DFT (PBEsol) predicts that a cubic PbBi(001) slab (space group Fm-3m) (6.4 Å film) has a work function of 4.32 eV. AM05 predicts that a monoclinic YAl2N3(100) slab (space group P21/m) (5.6 Å film) has a work function of 2.39 eV. DFT (PBE) predicts that an orthorhombic ordered PtGe0.5Si0.5(010) slab (space group Pmc21) (18.0 Å film) has a work function of 4.51 eV. r2SCAN meta-GGA predicts that an orthorhombic W2MoGe2Si4(010) slab (space group Imm2) (4.9 Å film) has a work function of 4.84 eV. BLYP predicts that an orthorhombic FeNiB2(100) slab (space group Pmn21) (9.2 Å film) (remark: doubtful) has a work function of 4.83 eV. DFT (PBEsol) predicts that the (11-20) surface of WSiC2 (space group R3m) (9.3 Å film) has a work function of 4.55 eV. DFT-LDA gives a two-dimensional crystal of trigonal NbBiCl (space group P3m1) (2 layers) (remark: doubtful) a work function of 4.11 eV. DFT (PBEsol) predicts that a neutral missing Sn atom (next to 6 Se) in a sheet of Sn3SSe5 (27-atom cell) (remark: doubtful) has a work function of 5.88 eV. rev-vdW-DF2 predicts that a two-dimensional crystal of 1T-TiTe2 (space group P-3m1) (5 layers) has a work function of 5.06 eV. In the lab, TiTe2 (1T-CdI2 type, P-3m1) shows a work function of 5.5 eV ((001) face, very-low-energy electron diffraction). DFT (PBEsol) gives a rhombohedral CoCuSi4(11-20) slab (space group R-3m) (7.7 Å film) a work function of 4.65 eV. DFT (PBEsol) predicts that a monoclinic Hf4AgCu(100) slab (space group C2/m) (11.3 Å film) has a work function of 4.01 eV. vdW-DF-cx gives the (110) surface of V2MnCo (space group P4/mmm) (6.1 Å film) a work function of 4.40 eV. DFT (PBE) gives a rhombohedral CoNiSi4(10-10) slab (space group R-3m) (6.5 Å film) a work function of 4.84 eV. optB86b-vdW predicts that a two-dimensional crystal of rhombohedral Hf2TiSe6 (space group R-3) (2 layers) has a work function of 5.42 eV. PBE+D3 gives a P atom occupying a Te lattice site (3-fold site) in a sheet of Sb2Te3 (16.7% P) (remark: doubtful) a work function of 4.96 eV. DFT (PBE) predicts that a (001) film of Ag (about 10 Å thick, with Ir for the outermost Ag) has a work function of 5.57 eV. DFT (PBE) predicts that a slab cut parallel to the (001) plane of PdGe (about 10 Å thick, with Al for the outermost Ge) has a work function of 4.06 eV. rev-vdW-DF2 predicts that a two-dimensional crystal of orthorhombic ordered W0.5Mo0.5Te2 (space group Pmn21) (2 layers) has a work function of 3.74 eV. DFT (PBE) gives a hexagonal NbAl5(10-10) slab (space group P6322) (8.7 Å film) a work function of 3.92 eV. r2SCAN meta-GGA gives a L12 PtNi3(111) slab (10.6 Å film) a work function of 4.89 eV. PBE+D3(BJ) gives a cubic BP(110) slab (4.8 Å film) a work function of 5.87 eV. r2SCAN meta-GGA predicts that the (100) surface of TaNb3N4 (space group Imm2) (4.4 Å film) has a work function of 4.08 eV. DFT (PBE) predicts that a tetragonal HfWTe8(100) slab (space group P422) (6.5 Å film) has a work function of 4.55 eV. HSEsol gives a slab cut parallel to the (11-20) plane of TaN (about 7 Å thick, with W for the outermost Ta) (remark: doubtful: this k-mesh is coarse for a metal) a work function of 5.02 eV. SCAN gives a neutral missing Sb atom in a sheet of CdSbSe3 (30-atom cell) a work function of 6.05 eV. DFT (PBE) predicts that a neutral missing Nb atom in a sheet of NbSe2 (36-atom cell) has a work function of 5.45 eV. DFT (PBE) gives a slab cut parallel to the (010) plane of InSb (about 9 Å thick) a work function of 4.25 eV. DFT (PBEsol) predicts that a hexagonal CaCdPb(10-10) slab (space group P-62m) (20.0 Å film) has a work function of 3.26 eV. DFT (PBEsol) predicts that the (010) surface of CoNiGeSi (space group Pmc21) (17.7 Å film) has a work function of 4.40 eV. DFT (PBEsol) gives an orthorhombic NbMo5(010) slab (space group Cmmm) (6.7 Å film) a work function of 4.81 eV. DFT (PBE) gives a Se atom occupying a P lattice site (site 5 of 6) in a sheet of ordered Ge0.5Si0.5P (5.56% Se) (remark: doubtful) a work function of 4.08 eV. DFT (PBEsol) gives a rhombohedral Cd2NF(11-20) slab (space group R-3m) (5.2 Å film) a work function of 4.70 eV.